We ran DFT-PBE on trigonal ordered Ga0.75Al0.25N in #156 ((10-10) biaxial strain, ε = -1.2%) and found that its theoretical smallest direct gap is 2.544 eV. When Ga0.75Al0.25N (alloy, P63mc) is measured, the band gap is 3.95 eV (film, 106 nm, 300 K, spectroscopic ellipsometry).
We ran MACE-MPA-0 (machine-learned potential) on GeAs2CS5 in P3m1 (remark: doubtful: it includes the strain energy of another functional's geometry) and found that its formation energy is 0.42 eV/atom.
We ran MS2 on orthorhombic ordered Ge0.5Sn0.5Se2 in #74 (remark: doubtful: it includes the strain energy of another functional's geometry) and found that its formation energy is -0.25 eV/atom.
We ran DFT-HSE06 on trigonal LiPbLaHf3O9 in #156 and found that its theoretical smallest direct gap is 5.390 eV.
We ran DFT-PBEsol on rock-salt TiN in Fm-3m (at 6 GPa) and found that its density of states at the Fermi level is 0.401 states/eV per atom and its mean Fermi velocity is 7.449 10⁵ m/s.
When α-AlF3 is calculated with PET-OMat-S (machine-learned potential), the volume is 11.6 Å³/atom. In experiments on it, the volume is 10.92 Å³/atom (diffraction).
When TiCrN2 in Imma is calculated with PET-OMat-S (machine-learned potential), the shear modulus (Hill average) is 121.0 GPa, the Young's modulus (Hill average) is 305.6 GPa, the highest zone-centre vibration of the computed cell is 599.1 cm⁻¹, the energy relative to the P4/mmm order is -1.622 meV/atom, the Poisson's ratio (Hill average) is 0.263 and the longitudinal speed of sound in a polycrystal is 8.071 km/s.
When tetragonal potassium bismuth hafnium oxide KBiHf2O6 in #123 is calculated with DFT-PBE, the theoretical smallest direct gap is 2.719 eV.